Calculated properties

Zr2Ga (space group I4/mcm)
functional: optB86b-vdW
volume per atom: 20.0 Å³/atom
experiment: volume 20.39 Å³/atom (diffraction)

Na2CdSnS4 (space group C2, monoclinic), geometry: r2SCAN-rVV10
functional: LC-ωPBE
calculated minimum direct band gap: 7.91 eV

NaYbP2S6 (space group P-1)
functional: PBE+D3
site-resolved spin magnetic moment of Yb: 0.53 Bohr magnetons

lutetium nickel borocarbide (space group I4/mmm, tetragonal)
functional: r2SCAN
volume per atom: 10.4 Å³/atom

BaTe4O9 (space group C2/c)
functional: r2SCAN, corrected for spin-orbit coupling
calculated minimum direct band gap: 3.61 eV

zinc-blende indium(III) arsenide (space group F-43m, cubic)
functional: BEEF-vdW
lattice constant a: 6.231 angstrom
experiment: a = 6.058 Å (cubic)

beta-strontium cyanamide (space group R-3m, rhombohedral)
functional: rev-vdW-DF2
lattice constant a: 3.950 angstrom
unit-cell parameter c: 15.169 angstrom
experiment: a = 3.973, c = 15.028 Å (293 K, diffraction)

eskolaite (chromium(III) oxide)
functional: r2SCANh
site-resolved spin magnetic moment of Cr: 2.40 Bohr magnetons
experiment: ordered moment 2.76 μB (corundum, for Cr)

KAg2PS4 (space group I-42m, tetragonal), single point on the r2SCAN geometry
functional: evGW0
calculated electronic band gap: 2.68 eV
experiment: band gap 2.92 eV (powder, optical absorption edge)

wolframite-type manganese molybdate
functional: r2SCAN+D4
site-resolved spin magnetic moment of Mn: 3.94 Bohr magnetons

YRh2 (space group Fd-3m)
functional: revTPSS
volume per atom: 17.3 Å³/atom
experiment: volume 17.29 Å³/atom (diffraction)

indium(III) antimonide-I
functional: rVV10
remark: without LO-TO splitting
maximum zone-center phonon frequency (no LO-TO splitting): 164 cm-1
experiment: highest zone-centre phonon 184.8 cm⁻¹

NaCl-type calcium selenide
functional: PBEsol
maximum phonon frequency at Γ with the non-analytical term correction: 260 cm-1
zone-center LO phonon frequency: 260 cm-1
experiment: zone-centre LO phonon 220 cm⁻¹

titanium silicocarbide (space group P63/mmc, hexagonal)
functional: r2SCAN0
θ_D: 865 K
experiment: Debye temperature 608 K (312 MAX phase, diffraction)

orthorhombic perovskite terbium scandate
functional: r2SCANh
remark: 4f levels left out
calculated minimum direct band gap: 6.05 eV
experiment: TbScO3 (Pnma): band gap 5.61 eV (film, ellipsometry)

orthorhombic calcium metagermanate perovskite
functional: SCAN
bulk modulus: 194 GPa
experiment: bulk modulus 194 GPa (GdFeO3-type perovskite, isothermal, from high-pressure compression)